Be5STe4 (R3m) by HSE06 -> volume 20.7 Å³/atom
CaPtAs2O8 (C2/m), (001) plane strained biaxially by +2%, remaining dimensions unchanged by r²SCAN+SOC -> energy relative to the unstrained cell 6.045 meV/atom, mean in-plane stress, positive in tension 3.617 GPa
Rb2SeBr4 (I4/mmm), (110) in-plane biaxial strain of +2% by r2SCAN -> lowest optical phonon at the zone centre (negative if imaginary) 27.49 cm⁻¹, mean electronic relative permittivity 3.129, long-wavelength refractive index (mean over directions) 1.769
SrSnSe2 (R-3m) by MS-B86bl -> mean electron effective mass 0.24 m_e
GaAl3 (Cmmm) by HSE06 -> formation energy 0.03 eV/atom
Co4Ni5PtCu2 (I4/mmm) by PET-OMat-S (machine-learned potential) -> formation energy -0.02 eV/atom
LaTaN2S (P4mm) by PBEsol -> lowest optical phonon at the zone centre (negative if imaginary) 119.6 cm⁻¹
VNi2Si2 (I4/mmm), on the lattice of TaNi2Si2 by HSE06 -> density of states within about 0.2 eV of the Fermi level 0.260 states/eV per atom, spin polarisation near the Fermi level -48.30 %, largest spin moment on one atom 1.688 μB
PbSnSSe (R3m) by HSE06 -> calculated band gap 0.31 eV
Lu2TiO5 (Cmcm) by r2SCAN -> formation energy -3.64 eV/atom
Pb3Sn3S4Se2 (P3m1), uniaxial [0001] strain of +2%, laterally clamped by PET-OMat-S (machine-learned potential) -> lowest optical phonon at the zone centre (negative if imaginary) 21.94 cm⁻¹
Cs2SICl3Br2 (Fmm2) by LDA -> calculated band gap 1.18 eV
CaCu4In (F-43m), under uniaxial strain of -1.5% in the [001] direction by r2SCAN -> volume 15.4 Å³/atom
B20 CrSi by PET-OMAD-S (machine-learned potential) -> volume 11.7 Å³/atom; vs measured: volume 12.33 Å³/atom (diffraction)
ZrTiCu (P4/mmm) by EAM (force field) (remark: doubtful: it relaxed to a cell whose proportions differ from the given one's by over 8%) -> elastic constant C44 69.53 GPa, Poisson's ratio (Hill average) 0.336, longitudinal speed of sound in a polycrystal 4.923 km/s, transverse speed of sound in a polycrystal 2.446 km/s, elastic Debye temperature 318.2 K
Ba2IrO4 (I4/mmm), -0.5% biaxial strain in the (110) plane by PET-MAD-S 1.6 (machine-learned potential) -> energy relative to the unstrained cell 0.434 meV/atom, mean in-plane stress, positive in tension -0.975 GPa
Hg4S2SeTe (I-42m), keeping the Cd4S2SeTe lattice by r²SCAN+rVV10 -> calculated band gap 0.00 eV
InHgBi2As2 (Pm) by r2SCAN -> volume 27.5 Å³/atom
BeAg2SnTe4 (I-42m), under +1.5% shear between [100] and [001] by r2SCAN -> mean distance to the nearest neighbour 2.597 Å, shortest distance from Ag to its first shell of neighbours 2.769 Å, longest distance from Ag to its first shell of neighbours 2.772 Å
BaAuSi2P3 (P21/m) by PBEsol -> static dielectric constant 17.7
Co2Ni3Ag (P4/mmm), (001) plane strained biaxially by +1.5%, remaining dimensions unchanged by PBEsol (remark: without LO-TO splitting) -> highest zone-center phonon frequency 264 cm-1
BeMn3O6 (R3) by PBEsol -> bulk modulus 124 GPa
IrRhZnGa (F-43m), +3% biaxial strain in the (110) plane by optB86b-vdW -> density of states within about 0.2 eV of the Fermi level 0.272 states/eV per atom, mean Fermi velocity 8.322 10⁵ m/s, energy relative to the unstrained cell 24.26 meV/atom, mean in-plane stress, positive in tension 9.047 GPa
Cs3OI (Pm-3m) by PET-MAD-S 1.6 (machine-learned potential) -> volume 39.8 Å³/atom
PbO (P42/mnm) by PBEsol (remark: without LO-TO splitting) -> highest zone-center phonon frequency 258 cm-1
Ga2NP (P3m1) by PBEsol (remark: doubtful) -> phonon-limited resistivity at 300 K 53.1 μΩ cm
MgPb3S2Se2 (R-3m) by r2SCAN -> mean electron effective mass 0.27 m_e
Ru5Cu (P-62m) by PET-MAD-S 1.6 (machine-learned potential) -> shear modulus (Hill average) 132.6 GPa, Young's modulus (Hill average) 341.4 GPa, elastic constant C11 454.1 GPa, elastic constant C12 197.3 GPa, elastic constant C13 144.3 GPa, elastic constant C33 524.9 GPa
YTa2Ga4 (I4/mmm) by PBEsol -> volume 17.5 Å³/atom
Hf4Al2CB (P-3m1) by MS-PBEl -> density of states within about 0.2 eV of the Fermi level 0.441 states/eV per atom
CoSnF6 (R-3) by PBEsol -> volume 13.6 Å³/atom; vs measured: volume 13.65 Å³/atom (diffraction)
Mo2TaSi3 (Amm2) by WC -> calculated band gap 0.00 eV